ZrCl3 (P63/mcm) (+1.6% biaxial strain in the (0001) plane) was studied in r2SCAN+D3(BJ), where its atomic volume equals 27 Å³/atom. When unstrained ZrCl3 (C2/m) is measured, the volume is 40.84 Å³/atom (diffraction).

Al1 Co1 Mo1 (#157) was studied in GGA-PBE, where its mass density equals 7.352 g/cm^3, its avg. NN distance rNN equals 2.443 Å, its cell length a equals 6.200 Å, its c-axis length equals 3.701 Å and its ⟨d⟩ from the Al site to its 9 NNs equals 2.529 Å.

Within GGA-PBE, hexagonal ZnS is found to have an atomic volume of 21 Å³/atom. Measurements on it find a volume of 19.81 Å³/atom (diffraction).

Within Tersoff (force field), O2 Si1 (#33) (uniaxially strained by +1.2% along [001]) is found to have a total energy per atom referenced to zero strain of 0.659 meV atom⁻¹ and a uniaxial tensile stress (negative in compression) of 1.135 GPa.

Within revTPSS, Hf3 O8 W1 (#10) (in the unit cell of WRu3O8) is found to have an average DOS within approximately ±0.4 eV of the Fermi level of 0.389 states/eV per atom.

Within r2SCAN+D3(BJ)-ATM, C1 Ge2 Se6 (#21) (at 1.5 gigapascals) is found to have an atomic volume of 28 Å³/atom.

Within GW (G0W0@PBEsol), 3R-WS2 (#160) is found to have a computed VBM–CBM gap of 1.3 eV. Experiment gives it an optical gap of 2.07 eV (3R).

Within SevenNet-0 (machine-learned potential), Mn1 N2 Si1 (#33) ((001) plane strained biaxially by +1.2%) is found to have an atomic volume of 11 Å³/atom. When unstrained Mn1 N2 Si1 (Pna21) is measured, the volume is 10.83 Å³/atom (diffraction).

Nb1 O5 W1 (#38) was studied in GGA-PBEsol, where its mass density equals 6.331 g/cm^3, its avg. NN distance rNN equals 1.909 Å, its cell length a equals 3.817 Å, its lattice constant b equals 3.794 Å, its c-axis length equals 12.92 Å and its ⟨d⟩ from the Nb site to its 6 NNs equals 1.999 Å.

Within RPBE, Al2 As3 Bi1 Ga2 (#6) is found to have a computed VBM–CBM gap of 0.0 eV.

Within r²SCAN, Mo3 Ru1 Si8 (#65) (uniaxially strained by -1% along [010]) is found to have a computed VBM–CBM gap of 0.0 eV.

LiBiO3 (R-3c) (at 5 GPa) was studied in GGA-PBEsol, where its atomic volume equals 11 Å³/atom.

Within r²SCAN, N4 Nb1 Zr3 (#65) (+2.25% [001]/[010] shear strain) is found to have a computed VBM–CBM gap of 0.0 eV.

Within LDA, Al1 Ge1 Nd1 (#109) ((001) plane strained biaxially by +2.4%) is found to have a net magnetization of 1.2 Bohr magnetons per atom. Experimentally, unstrained Al1 Ge1 Nd1 (tetragonal LaPtSi type, I41md) has a saturation moment per atom of 0.9367 μB (1.8 K, high-field magnetisation).

Within GGA-PBE, Al4 Ni3 Pt1 (#123) ((001) plane strained biaxially by +0.8%) is found to have a cell length a of 2.937 Å, a c-axis length of 11.88 Å, a mass density of 7.765 g/cm^3, an avg. NN distance rNN of 2.535 Å, a shortest Pt–neighbor distance in the first coordination shell of 2.667 Å and a distance from platinum to the furthest atom in its first coordination sphere of 3.091 Å.

ordered Cd0.5Mg0.5S (#187) was studied in rVV10, where its mass density equals 3.094 g/cm^3, its avg. NN distance rNN equals 2.454 Å, its cell length a equals 4.223 Å, its c-axis length equals 13.96 Å and its ⟨d⟩ from the Mg site to its 3 NNs equals 2.452 Å.

C1 F1 K1 O3 Sr1 (#187) (uniaxially strained by +4.5% along [0001], zero transverse strain) was studied in PBE+D3(BJ)-ATM, where its lowest optical phonon frequency at Γ (imaginary shown as negative) equals 71.62 cm⁻¹, its orientationally averaged electronic relative permittivity εr,∞ equals 2.289, its orientationally averaged refractive index in the long-wavelength limit equals 1.513 and its birefringence n∥ − n⊥ relative to the optic axis equals -0.120. Experiment gives unstrained C1 F1 K1 O3 Sr1 (P-6m2) a size of the birefringence of 0.1049 (at 1064 nm, refractive indices measured at five wavelengths).

Within LDA, Nb1 O5 Ta1 (#6) (uniaxially strained by +1% along [001]) is found to have an orientationally averaged effective hole mass (harmonic average) of 1.948 mₑ, a total energy per atom referenced to zero strain of 0.539 meV atom⁻¹ and a uniaxial tensile stress (negative in compression) of 1.422 GPa.

Fe (#139) ((001) plane strained biaxially by +2%) was studied in vdW-DF-C09, where its net magnetization equals 0.0 Bohr magnetons per atom. In the lab, Fe (bct, I4/mmm) shows a saturation moment per atom of 2.2 μB (40 K, 0.8 nm film on MgO(001), Au capped, polarised neutron reflection).

Within r²SCAN, ordered CsBr0.5I0.5 (#123) is found to have a computed VBM–CBM gap of 4.3 eV.

Within GGA-PBEsol, Cu1 Na2 P1 (#63) is found to have a computed minimum direct energy gap of 0.746 eV.

Sr2AlTaO6 (P4/mmm) was studied in r2SCAN+rVV10, where its computed minimum direct energy gap equals 2.042 eV.

Within MACE-MPA-0 (machine-learned potential), Al3 As3 In2 Sb2 (#160) is found to have a G_VRH of 20.80 GPa, a Young's modulus E in the Hill approximation of 55.03 GPa, a single-crystal elastic constant C11 of 83.49 GPa, a single-crystal elastic constant C12 of 34.53 GPa, a single-crystal elastic constant C13 of 33.33 GPa and a single-crystal elastic constant C33 of 98.21 GPa.

Sr2Ca2Bi2O (Imm2) was studied in r²SCAN, where its G_VRH equals 26.96 GPa and its Young's modulus E in the Hill approximation equals 65.74 GPa.